Computed values

1. marcasite-type ruthenium diarsenide (Pnnm, orthorhombic): r²SCAN+D4 calculated minimum direct band gap 0.96 eV
2. cesium silver bismuth bromide double perovskite: HSE (remark: the highest of several) long-wavelength LO phonon frequency ωLO 170 cm⁻¹
3. phosphoric acid (P2_1/c, monoclinic): GGA-PBE length of lattice vector a 6.002 Å, lattice parameter b 4.835 Å, lattice constant c 12.738 Å, unit-cell angle β 96.72 deg
4. LaAgSb2 (P4/nmm, tetragonal): rVV10 length of lattice vector a 4.490 Å, lattice constant c 10.954 Å; vs experimental value: a = 4.391, c = 10.848 Å (tetragonal ZrCuSi2-type, powder XRD)
5. zincblende indium phosphide (F-43m, cubic): r²SCAN+D4 (remark: without LO-TO splitting) ω_max(Γ) 300 cm⁻¹; vs experimental value: highest zone-centre phonon 308.2 cm⁻¹ (zincblende, 4.2 K, quoted from earlier work)
6. BaMn2Sb2 (I4/mmm): RPBE length of lattice vector a 4.451 Å, lattice constant c 14.402 Å; vs experimental value: a = 4.397, c = 14.33 Å (tetragonal ThCr2Si2-type, single crystal, 300 K, single-crystal XRD)
7. Ba3Cr2O8 (R-3m): RPBE E_f -2.38 eV per atom
8. inverse spinel CuFe2O4 (Imma): revPBE+D3 (remark: D3 may have made this false) Cu spin moment 0.49 μB, Fe spin moment 3.50 μB
9. BaSm2ZnO5 (Pnma, orthorhombic): revPBE E_f -2.63 eV per atom
10. perovskite barium zirconium sulfide: r²SCAN+D4 low-frequency dielectric constant 66.4; vs experimental value: static permittivity 80 (distorted perovskite (GdFeO3 type), single crystal, impedance spectroscopy)
11. sphalerite zinc selenide: r²SCAN cohesive energy per atom 2.85 eV per atom; vs experimental value: cohesive energy 119.2 kcal/mol (atomization energy per formula unit)
12. calcite (calcium carbonate): LDA second-order elastic constant C33 94.1 GPa, second-order elastic constant C44 38.4 GPa, second-order elastic constant C66 49.4 GPa; vs experimental value: C33 84.3 GPa (calcite, single crystal), C44 33.5 GPa (calcite), C66 43.3 GPa (calcite, single crystal)
13. rock-salt CsF (Fm-3m): vdW-DF2 cell volume per atom 28.8 Å³ per atom; vs experimental value: volume 27.11 Å³/atom (diffraction)
14. Cu3SbSe3 (Pnma, orthorhombic): optB88-vdW calculated band gap Eg 0.55 eV; vs experimental value: band gap 0.95 eV (powder, 295 K, optical absorption edge)
15. rock-salt MnO (Fm-3m): HSE length of lattice vector a 4.428 Å; vs experimental value: a = 4.445 Å (NaCl type, defective or distorted structure)
16. titanium(III) oxychloride (Pmmn, orthorhombic): r²SCAN+U+rVV10 G_iso 28.3 GPa, aggregate Young's modulus 69.6 GPa, isotropic Poisson's ratio 0.227, second-order elastic constant C11 106 GPa, second-order elastic constant C12 34.9 GPa, second-order elastic constant C13 18.7 GPa